Computed values

HfCo$_3$B [No. 221] by PBEsol → Poisson's ratio (Voigt–Reuss–Hill average) 0.292, speed of sound (longitudinal, polycrystalline) 5.966 km/s, transverse sound velocity v$_t$ of the polycrystalline aggregate 3.232 km/s, Debye temperature derived from elastic moduli 481.7 K
cubic HgF$_2$ by r2SCAN → Poisson's ratio (Voigt–Reuss–Hill average) 0.412, speed of sound (longitudinal, polycrystalline) 3.813 km/s, transverse sound velocity v$_t$ of the polycrystalline aggregate 1.477 km/s, Debye temperature derived from elastic moduli 205.2 K
Ca$_2$Sc$_6$O [No. 225] by PBEsol → Poisson's ratio (Voigt–Reuss–Hill average) 0.326
CsPN$_2$ [No. 227] by r2SCAN → Poisson's ratio (Voigt–Reuss–Hill average) 0.194, speed of sound (longitudinal, polycrystalline) 7.938 km/s, transverse sound velocity v$_t$ of the polycrystalline aggregate 4.894 km/s, Debye temperature derived from elastic moduli 670.5 K
CsCl-type CsI by PBEsol → Poisson's ratio (Voigt–Reuss–Hill average) 0.244, speed of sound (longitudinal, polycrystalline) 2.227 km/s, transverse sound velocity v$_t$ of the polycrystalline aggregate 1.296 km/s, Debye temperature derived from elastic moduli 119.8 K [expt.: Poisson's ratio = 0.265 (isotropic value compiled from measured elastic data), longitudinal speed of sound = 2.225 km/s (CsCl type, 286 K, Hill average of single-crystal elastic constants, ultrasonic pulse), transverse speed of sound = 1.276 km/s (CsCl type, 286 K, Hill average from single-crystal constants, ultrasonic pulse), Debye temperature = 114 K (from elastic constants)]
K$_3$TeH [No. 221] by PBEsol → Poisson's ratio (Voigt–Reuss–Hill average) 0.199, speed of sound (longitudinal, polycrystalline) 3.501 km/s, transverse sound velocity v$_t$ of the polycrystalline aggregate 2.146 km/s, Debye temperature derived from elastic moduli 228.0 K
NaPbIrH$_6$ [No. 216] by vdW-DF-cx → Poisson's ratio (Voigt–Reuss–Hill average) 0.320, speed of sound (longitudinal, polycrystalline) 3.066 km/s, transverse sound velocity v$_t$ of the polycrystalline aggregate 1.579 km/s, Debye temperature derived from elastic moduli 234.0 K
TiMoCo$_2$ [No. 65] by PBEsol → Poisson's ratio (Voigt–Reuss–Hill average) 0.368, speed of sound (longitudinal, polycrystalline) 6.136 km/s, transverse sound velocity v$_t$ of the polycrystalline aggregate 2.808 km/s, Debye temperature derived from elastic moduli 405.8 K
WTaRuNi [No. 47] by PBEsol → Poisson's ratio (Voigt–Reuss–Hill average) 0.332, speed of sound (longitudinal, polycrystalline) 5.206 km/s, transverse sound velocity v$_t$ of the polycrystalline aggregate 2.613 km/s, Debye temperature derived from elastic moduli 360.7 K
NaYOsH$_6$ [No. 216] by PBEsol+D3(BJ) → Poisson's ratio (Voigt–Reuss–Hill average) 0.234, speed of sound (longitudinal, polycrystalline) 4.848 km/s, transverse sound velocity v$_t$ of the polycrystalline aggregate 2.858 km/s, Debye temperature derived from elastic moduli 452.1 K
LaAlF$_6$ [No. 225] by PBEsol → Poisson's ratio (Voigt–Reuss–Hill average) 0.334
AgCuSn [No. 44] by PBEsol → Poisson's ratio (Voigt–Reuss–Hill average) 0.418, speed of sound (longitudinal, polycrystalline) 3.607 km/s, transverse sound velocity v$_t$ of the polycrystalline aggregate 1.356 km/s, Debye temperature derived from elastic moduli 177.3 K
TaIrRhNi [No. 47] by PBEsol → Poisson's ratio (Voigt–Reuss–Hill average) 0.284, speed of sound (longitudinal, polycrystalline) 5.505 km/s, transverse sound velocity v$_t$ of the polycrystalline aggregate 3.025 km/s, Debye temperature derived from elastic moduli 419.5 K
TaMoRuPt [No. 47] by PBEsol → Poisson's ratio (Voigt–Reuss–Hill average) 0.295, speed of sound (longitudinal, polycrystalline) 5.482 km/s, transverse sound velocity v$_t$ of the polycrystalline aggregate 2.956 km/s, Debye temperature derived from elastic moduli 397.5 K
LaNi$_4$Ag [No. 216] by r2SCAN → Poisson's ratio (Voigt–Reuss–Hill average) 0.335, speed of sound (longitudinal, polycrystalline) 4.679 km/s, transverse sound velocity v$_t$ of the polycrystalline aggregate 2.329 km/s, Debye temperature derived from elastic moduli 317.5 K
TiNi$_2$ [No. 227] by PBEsol → Poisson's ratio (Voigt–Reuss–Hill average) 0.291, speed of sound (longitudinal, polycrystalline) 6.676 km/s, transverse sound velocity v$_t$ of the polycrystalline aggregate 3.623 km/s, Debye temperature derived from elastic moduli 524.5 K
PtNiAl$_2$ [No. 8] by PBEsol → Poisson's ratio (Voigt–Reuss–Hill average) 0.340, speed of sound (longitudinal, polycrystalline) 5.207 km/s, transverse sound velocity v$_t$ of the polycrystalline aggregate 2.563 km/s, Debye temperature derived from elastic moduli 361.3 K
pyrite-type MgTe$_2$ by r2SCAN → Poisson's ratio (Voigt–Reuss–Hill average) 0.247, speed of sound (longitudinal, polycrystalline) 3.800 km/s, transverse sound velocity v$_t$ of the polycrystalline aggregate 2.204 km/s, Debye temperature derived from elastic moduli 235.5 K
TaPtCu$_4$ [No. 216] by PBEsol → Poisson's ratio (Voigt–Reuss–Hill average) 0.305, speed of sound (longitudinal, polycrystalline) 5.075 km/s, transverse sound velocity v$_t$ of the polycrystalline aggregate 2.687 km/s, Debye temperature derived from elastic moduli 384.1 K
Ba$_2$NiCu [No. 38] by PBEsol → Poisson's ratio (Voigt–Reuss–Hill average) 0.257, speed of sound (longitudinal, polycrystalline) 2.334 km/s, transverse sound velocity v$_t$ of the polycrystalline aggregate 1.335 km/s, Debye temperature derived from elastic moduli 144.1 K
CoPdAgIn [No. 47] by PBEsol (remark: doubtful: it relaxed to a cell whose proportions differ from the given one's by over 8%) → Poisson's ratio (Voigt–Reuss–Hill average) 0.355, speed of sound (longitudinal, polycrystalline) 4.457 km/s, transverse sound velocity v$_t$ of the polycrystalline aggregate 2.115 km/s, Debye temperature derived from elastic moduli 285.5 K
ZrNbAl$_4$ [No. 216] by PBEsol → Poisson's ratio (Voigt–Reuss–Hill average) 0.209, speed of sound (longitudinal, polycrystalline) 7.286 km/s, transverse sound velocity v$_t$ of the polycrystalline aggregate 4.417 km/s, Debye temperature derived from elastic moduli 571.7 K
Ag$_3$BiSe$_4$ [No. 215] by PBEsol → Poisson's ratio (Voigt–Reuss–Hill average) 0.428, speed of sound (longitudinal, polycrystalline) 3.192 km/s, transverse sound velocity v$_t$ of the polycrystalline aggregate 1.129 km/s, Debye temperature derived from elastic moduli 126.8 K
RhAsTe [No. 198] by r2SCAN → Poisson's ratio (Voigt–Reuss–Hill average) 0.232, speed of sound (longitudinal, polycrystalline) 5.329 km/s, transverse sound velocity v$_t$ of the polycrystalline aggregate 3.149 km/s, Debye temperature derived from elastic moduli 383.4 K
ordered Mg$_{0.5}$Zn$_{0.5}$KH$_3$ [No. 225] by PBEsol → Poisson's ratio (Voigt–Reuss–Hill average) 0.184, speed of sound (longitudinal, polycrystalline) 5.965 km/s, transverse sound velocity v$_t$ of the polycrystalline aggregate 3.710 km/s, Debye temperature derived from elastic moduli 536.2 K
BaSrTiNbO$_6$ [No. 216] by PBEsol → Poisson's ratio (Voigt–Reuss–Hill average) 0.259, speed of sound (longitudinal, polycrystalline) 7.319 km/s, transverse sound velocity v$_t$ of the polycrystalline aggregate 4.173 km/s, Debye temperature derived from elastic moduli 591.7 K
ordered LiTa$_{0.75}$Nb$_{0.25}$O$_3$ [No. 229] by PBEsol → Poisson's ratio (Voigt–Reuss–Hill average) 0.279, speed of sound (longitudinal, polycrystalline) 7.697 km/s, transverse sound velocity v$_t$ of the polycrystalline aggregate 4.260 km/s, Debye temperature derived from elastic moduli 615.1 K
KVCl$_6$ [No. 216] by PBEsol → Poisson's ratio (Voigt–Reuss–Hill average) 0.355, speed of sound (longitudinal, polycrystalline) 2.432 km/s, transverse sound velocity v$_t$ of the polycrystalline aggregate 1.153 km/s, Debye temperature derived from elastic moduli 128.1 K
Ba$_3$CaAu [No. 221] by vdW-DF-cx → Poisson's ratio (Voigt–Reuss–Hill average) 0.343, speed of sound (longitudinal, polycrystalline) 2.828 km/s, transverse sound velocity v$_t$ of the polycrystalline aggregate 1.382 km/s, Debye temperature derived from elastic moduli 126.6 K
CrFeF$_6$ [No. 148] by HISS (remark: not the ground state) → Poisson's ratio (Voigt–Reuss–Hill average) -0.026, speed of sound (longitudinal, polycrystalline) 4.645 km/s, transverse sound velocity v$_t$ of the polycrystalline aggregate 3.326 km/s, Debye temperature derived from elastic moduli 453.1 K
Ba$_2$GaSbO$_6$ [No. 225] by PBEsol → Poisson's ratio (Voigt–Reuss–Hill average) 0.259, speed of sound (longitudinal, polycrystalline) 6.159 km/s, transverse sound velocity v$_t$ of the polycrystalline aggregate 3.512 km/s, Debye temperature derived from elastic moduli 494.3 K
Hf$_3$ZrCN$_3$ [No. 221] by PBEsol → Poisson's ratio (Voigt–Reuss–Hill average) 0.230, speed of sound (longitudinal, polycrystalline) 6.520 km/s, transverse sound velocity v$_t$ of the polycrystalline aggregate 3.859 km/s, Debye temperature derived from elastic moduli 560.5 K